Simulation summary

r2SCAN meta-GGA predicts that Bi$_2$MnTe$_4$ (manganese bismuth telluride) in R-3m has a highest magnetic moment on any atom of 4.49 Bohr magnetons, a μ$_{0M}$ of 0.00 T and a ferromagnetic stabilization energy relative to the lowest competing magnetic order of -1 meV per magnetic atom. When it is measured, the ordered moment is 4.04 μB (for Mn, 10 K, neutron powder diffraction).